NbHf5N6 (C2/m); PBEsol; mean atomic volume: 11.2 Å3/atom
AlInAsSb (R3m); PBE; mean atomic volume: 29.9 Å3/atom
GeSi3O8 (Immm); MACE-MPA-0 (machine-learned potential); mean atomic volume: 8.5 Å3/atom
TiZrO4 (I4_1/a); r2SCAN; mean atomic volume: 10.8 Å3/atom
InGaSb2 (P3m1); PBEsol; mean atomic volume: 31.6 Å3/atom
Au2O3 (Fdd2); r2SCAN; mean atomic volume: 13.3 Å3/atom; vs observed: volume 12.95 Å³/atom (diffraction)
Ti2CaSrO6 (I-42m); PBE; mean atomic volume: 11.8 Å3/atom
stishovite (SiO2) (P42/mnm); BKS (force field); mean atomic volume: 7.6 Å3/atom; vs observed: volume 7.75 Å³/atom (diffraction)
Mg6SiGe2 (Immm); MACE-MPA-0+D3(BJ) (machine-learned potential); mean atomic volume: 20.6 Å3/atom
Al2SbBi (P4mm); optB88-vdW; mean atomic volume: 29.3 Å3/atom
double perovskite WMgCa2O6; r2SCAN; mean atomic volume: 11.6 Å3/atom; vs observed: volume 11.60 Å³/atom (293 K, diffraction)
TiZrSrBaO6 (F-43m); PBE+U; mean atomic volume: 13.7 Å3/atom
YCl3 (C2/m); PET-OMat-S+D3(BJ) (machine-learned potential); mean atomic volume: 30.0 Å3/atom; vs observed: volume 31.05 Å³/atom (diffraction)
LiP5 (Pna2_1); PET-OMAD-S (machine-learned potential); mean atomic volume: 18.2 Å3/atom; vs observed: volume 18.74 Å³/atom (diffraction)
Sn3TiS4Te4 (C2/m); r2SCAN; mean atomic volume: 27.9 Å3/atom
Mg2CdZn3Se6 (P31m); PBE+D3(BJ)+U; mean atomic volume: 24.4 Å3/atom
chalcopyrite InAgTe2; PBEsol; mean atomic volume: 33.0 Å3/atom; vs observed: volume 33.02 Å³/atom (diffraction)
P (Cmce); PBE+D3(BJ); mean atomic volume: 17.6 Å3/atom; vs observed: volume 19.03 Å³/atom (293 K, diffraction)
MgCaO4 (P2_1/c); MACE-MPA-0 (machine-learned potential); mean atomic volume: 11.6 Å3/atom
AlIn3N4 (Cm); GFN1-xTB (tight binding); mean atomic volume: 16.0 Å3/atom
Al2InN2As (P3m1); PBEsol; mean atomic volume: 15.7 Å3/atom
zincblende SnGe; PET-OMAD-S (machine-learned potential); mean atomic volume: 28.5 Å3/atom
V2Ti3Si3 (P6_3/mcm); PBE; mean atomic volume: 14.5 Å3/atom
SnTiPbSrO6 (R3m); MACE-MPA-0 (machine-learned potential); mean atomic volume: 13.2 Å3/atom
Na3SbSe3S (R3m); PBE; mean atomic volume: 26.5 Å3/atom
wurtzite AlN; PET-MAD-S 1.6+D3(BJ) (machine-learned potential); mean atomic volume: 10.3 Å3/atom; vs observed: volume 10.43 Å³/atom (diffraction)
FeTiCl6 (R3); rev-vdW-DF2; mean atomic volume: 22.5 Å3/atom
TiLi3NaSe4 (P-43m); r2SCAN; mean atomic volume: 26.1 Å3/atom
Co5Fe (P-6m2); MACE-MPA-0 (machine-learned potential); mean atomic volume: 11.2 Å3/atom
MoP (P6_3/mmc); MACE-MPA-0 (machine-learned potential); mean atomic volume: 14.2 Å3/atom; vs observed: MoP (P-6m2): volume 14.35 Å³/atom (diffraction)
SnGeO4 (I-4m2); PBE; mean atomic volume: 12.5 Å3/atom
BeAlGaO4 (P21/m); PBE; mean atomic volume: 11.1 Å3/atom